Calculated properties

In3PAsSb (space group P3m1) was studied in SevenNet-0 (machine-learned potential), where its volume equals 30.7 Å³/atom.
Within PET-OMAD-S (machine-learned potential), stumpflite (PtSb) is found to have a volume of 20.6 Å³/atom. As measured, it has a volume of 20.10 Å³/atom (diffraction).
a (001)-oriented AgReO4 surface (space group I4_1/a) (14.5 Å film) was studied in r2SCAN, where its ionization energy equals 7.37 eV.
A neutral barium antisite on the sodium site (Ba_Na) in Na2Li2Ba3SrH12 (space group P-4m2) (40-atom cell) was studied in LDA, where its theoretical widest gap near the Fermi level equals 1.605 eV and its theoretical gap between filled and empty levels equals 0.000 eV.
Within PW91, a sheet of SnO is found to have an ionization energy of 5.18 eV.
Germanium-site indium (In_Ge) (site 2 of 3) in Ge3BrI5 (space group P3m1) (8.33% In) was studied in HSEsol (remark: doubtful), where its net spin moment of the cell equals 0.500 μB and its largest spin moment on one atom equals 0.176 μB.
The neutral boron self-interstitial (B_i) in MgScB4 (space group Pmmm) (24-atom cell, from the pure elements) was studied in PBE (remark: doubtful: it includes the strain energy of another functional's geometry), where its defect formation energy equals 3.67 eV.
Within PBE+D3(BJ), a neutral bismuth antisite on the vanadium site (Bi_V) in BiVP2Br2 (space group Pm) (24-atom cell, from the pure elements) is found to have a defect formation energy of 0.80 eV.